First-principles data

* CS2 [Cmce], at 1 GPa: HSE06+D3 lattice constant a 6.200 Å, lattice constant b 5.323 Å, lattice constant c 9.092 Å, density 1.685 g/cm³, mean distance to the nearest neighbour 1.541 Å, shortest distance from C to its first shell of neighbours 1.541 Å; vs experiment: CS2 (Cmce): a = 6.344, b = 5.524, c = 8.997 Å (single crystal, 143 K, single-crystal X-ray diffraction, on the paper's own axes); CS2 (Cmce) at ambient pressure: density 1.554 g/cm³
* intermetallic HfV<sub>5</sub> [Cmmm]: WC volume 15 Å³/atom